{"formula": "Ag2SeP", "sg": "R-3m", "case": "at 7.5 GPa", "xc": "DFT-PBE", "mean density of states in a window of roughly ±0.2 eV centred on E_F [states/eV per atom]": 0.460, "mean magnitude of the group velocity on the Fermi surface [10⁵ m/s]": 7.168}
{"formula": "ZrTiV2N4", "sg": "P2/m", "case": "+2.4% biaxial strain in the (001) plane, other dimensions held", "xc": "DFT-PBE", "remark": "doubtful", "mean density of states in a window of roughly ±0.2 eV centred on E_F [states/eV per atom]": 0.601, "E_strained − E_unstrained [meV atom⁻¹]": 21.08, "mean in-plane normal stress in the tension-positive convention [GPa]": 13.91}
{"formula": "ReNBr", "sg": "P-6m2", "xc": "DFT-r2SCAN", "mean density of states in a window of roughly ±0.2 eV centred on E_F [states/eV per atom]": 0.644}
{"formula": "corundum-type V2O3", "case": "+3% [0001] uniaxial strain, lateral dimensions fixed", "xc": "DFT-PBE", "remark": "doubtful", "mean density of states in a window of roughly ±0.2 eV centred on E_F [states/eV per atom]": 0.334, "degree of spin polarisation around E_F [%]": 35.27}
{"formula": "Pt3Fe", "sg": "R-3m", "experimental value": "Pt3Fe (Cu3Au type, Pm-3m): ordered moment 3.3 μB (for Fe, 0 K, saturation moment)", "xc": "optB86b-vdW", "mean density of states in a window of roughly ±0.2 eV centred on E_F [states/eV per atom]": 1.008, "mean magnitude of the group velocity on the Fermi surface [10⁵ m/s]": 4.365, "degree of spin polarisation around E_F [%]": 2.40, "maximum atom-resolved spin moment [Bohr magnetons]": 2.858}
{"formula": "rock-salt HgSe", "sg": "Fm-3m", "experimental value": "HgSe (F-43m): shear modulus 14.8 GPa (isotropic average of measured elastic constants)", "xc": "DFT (LDA)", "mean density of states in a window of roughly ±0.2 eV centred on E_F [states/eV per atom]": 0.482, "mean magnitude of the group velocity on the Fermi surface [10⁵ m/s]": 7.217, "polycrystalline shear modulus in the Voigt-Reuss-Hill approximation [GPa]": 25.24, "Hill Young's modulus E_H [GPa]": 68.60, "second-order elastic constant C11 [GPa]": 123.6, "second-order elastic constant C12 [GPa]": 59.74}
{"formula": "NaGe3", "sg": "Pm-3m", "xc": "WC+SOC", "remark": "doubtful: the k-mesh, or the interpolation on it, may be too coarse", "mean density of states in a window of roughly ±0.2 eV centred on E_F [states/eV per atom]": 0.378}
{"formula": "EuAg5", "sg": "P6/mmm", "xc": "DFT-PBE", "remark": "doubtful", "mean density of states in a window of roughly ±0.2 eV centred on E_F [states/eV per atom]": 0.882, "degree of spin polarisation around E_F [%]": 55.09}
{"formula": "InGaSbCl", "sg": "P3m1", "case": "at 2 GPa", "xc": "LDA+SOC", "mean density of states in a window of roughly ±0.2 eV centred on E_F [states/eV per atom]": 0.333}
{"formula": "Hf2Pd", "sg": "I4/mmm", "xc": "DFT-PBE", "mean density of states in a window of roughly ±0.2 eV centred on E_F [states/eV per atom]": 0.655}
{"formula": "B2 RuHf", "xc": "DFT (LDA)", "mean density of states in a window of roughly ±0.2 eV centred on E_F [states/eV per atom]": 0.243, "mean magnitude of the group velocity on the Fermi surface [10⁵ m/s]": 7.249, "polycrystalline shear modulus in the Voigt-Reuss-Hill approximation [GPa]": 104.3, "Hill Young's modulus E_H [GPa]": 271.4, "second-order elastic constant C11 [GPa]": 414.2, "second-order elastic constant C12 [GPa]": 134.2}
{"formula": "Fe2Co3Ga", "sg": "P4/mmm", "case": "+1.5% biaxial strain in the (100) plane", "xc": "DFT-PBE", "mean density of states in a window of roughly ±0.2 eV centred on E_F [states/eV per atom]": 0.537, "degree of spin polarisation around E_F [%]": -36.26, "maximum atom-resolved spin moment [Bohr magnetons]": 2.685}